DFT results

We ran r2SCAN+U on Cu1 O2 Rb1 (Cmcm) and found that its shear elastic modulus is 16 GPa and its Young's modulus of elasticity is 42 GPa. We ran DFT-r2SCAN on Ba1 H6 Ru2 (Fd$\bar{3}$m) and found that its magnetic moment per atom is 0.00 Bohr magnetons per atom. We ran Boltzmann equation in r2SCAN on Al1 Ga1 Mg1 O4 (Imma) (temperature: 300) and found that its κ$_l$,avg (300 K, phonon BTE, r2SCAN) is 40.28 W/mK, its lattice thermal conductivity along the least conductive direction at 300 K (r2SCAN) is 38.3 W/mK, its anisotropy factor κ$_{lat}$(max)/κ$_{lat}$(min) at T = 300 K from the BTE with the r2SCAN meta-GGA is 1.09, its mean relative phonon linewidth at 300 K (BTE, r2SCAN) is 0.70 % and its coherence fraction κ$_C$/(κ$_P$ + κ$_C$) at 300 K from r2SCAN BTE calculations is 1.59 %. When lithium vanadium disulfide (LiVS$_2$) (R3m) (temperature: 300) is calculated with DFT-HSE06, the four-phonon scattering rate normalized to the total rate for heat-carrying phonons at 300 K (BTE at the HSE06 level) is 14.7 % and the Λ$_{50}$ at 300 K (phonon BTE, HSE06) is 16.8 nm. We ran Boltzmann equation in r2SCAN on GeO2 (Pbca) (temperature: 300) and found that its κ$_l$,avg (300 K, phonon BTE, r2SCAN) is 22.15 W/mK, its lattice thermal conductivity along the least conductive direction at 300 K (r2SCAN) is 21.5 W/mK, its anisotropy factor κ$_{lat}$(max)/κ$_{lat}$(min) at T = 300 K from the BTE with the r2SCAN meta-GGA is 1.05, its mean relative phonon linewidth at 300 K (BTE, r2SCAN) is 0.99 % and its coherence fraction κ$_C$/(κ$_P$ + κ$_C$) at 300 K from r2SCAN BTE calculations is 2.57 %. Experiment gives GeO2 (P42/mnm) a thermal conductivity of 52.9 W/(m K) (film, 1100 nm, along c, 300 K, time-domain thermoreflectance). We ran DFT-r2SCAN on aluminum orthoborate (AlBO$_3$) (C2/c) and found that its bulk modulus B$_0$ is 233 GPa. When AlBO3 (R-3c) is measured, the bulk modulus is 207.2 GPa (synchrotron powder XRD in a diamond anvil cell at room temperature). When Cu7AgP16 (P1) (temperature: 600, bands: hse06, carriers: holes, doping: 19) is calculated with AMSET without the carriers' screening of phonons (r2SCAN's bands fitted to HSE06's, with spin-orbit coupling), the Fröhlich scattering fraction for holes in the impurity-free crystal at 600 K is 60 %, the intrinsic hole–polar-phonon scattering rate at 600 K is 10.4 per ps, the σ (p = 10¹⁹ cm⁻³, 600 K, AMSET) is 122 S/cm and the p-type Seebeck coefficient S (10¹⁹ cm⁻³, 600 K, AMSET) is 470 uV/K. When BiHg2TaF6 (C2/m) is calculated with r2SCAN+rVV10, the E$_{form}$ is -2.34 eV/atom. We ran Boltzmann transport at a constant relaxation time (r2SCAN's bands fitted to HSE06's, with spin-orbit coupling) on palladium disulfide (PdS$_2$) (C2/c) (temperature: 600, bands: hse06, doping: 19) and found that its n-type Seebeck coefficient S (10¹⁹ cm⁻³, 600 K, CRTA) is -377 uV/K, its transport effective mass at an electron density of 10¹⁹ cm⁻³ and 600 K is 0.35 mₑ, its N$_v$*K* (n-type, 10¹⁹ cm⁻³, 600 K) is 4.5, its (S²σ)_max for electron doping (CRTA, τ = 10 fs, T = 600 K) is 62.7 μW/(cm K²), its best-axis power factor S²σ at optimal electron doping at 600 K for a relaxation time of 10 fs is 81.5 μW/(cm K²) and its n-type power factor anisotropy at 600 K (best-axis peak over worst-axis value at the same doping) is 2.1. We ran r2SCAN+rVV10 on Bi1 O6 Pt1 Sb1 (P312) and found that its magnetic moment per atom is 0.00 Bohr magnetons per atom. We ran DFT-r2SCAN on BaB4O7 (Pmn21) and found that its shear elastic modulus is 129 GPa and its Young's modulus of elasticity is 308 GPa. When As1 Co1 Zr1 (F$\bar{4}$3m) is calculated with DFT-r2SCAN, the mass density is 7.66 g/cm³, the decomposition energy ΔE$_d$ (compound minus competing phases) is -3 meV/atom and the atomisation energy per atom is 5.30 eV/atom. When Hf2 N4 Sr1 Y1 (Imma) is calculated with DFT-r2SCAN, the lowest plasma energy ħω_p over all polarisations is 4.58 eV, the ratio of the second-largest to the largest principal plasma energy is 0.98, the solar absorptivity of a planar surface is 53 %, the T$_{vis}$ (daylight, 10 nm thick film) is 90 %, the quasi-static Q$_{LSPR}$ (−ε$_1$/ε$_2$) at 633 nm is 0.00 and the reflectance at 633 nm is 3 %. When Bi7 Sc8 Se1 (Fm$\bar{3}$m) is calculated with phonons alone in r2SCAN, at 300 K, the electron mean free path λ at 300 K (r2SCAN) is 13.6 nm. We ran r2SCAN+U on BiMnGaO5 (P-1) and found that its Λ$_{50}$ (r2SCAN+U phonon BTE, 300 K) is 33.8 nm and its four-phonon scattering fraction for heat-carrying modes at 300 K from the Boltzmann transport equation with r2SCAN+U is 12.8 %. When the (100) surface of InAl3Sb4 (P-43m) is calculated with r2SCAN+rVV10, the γ$_{surf}$ is 0.93 J m⁻².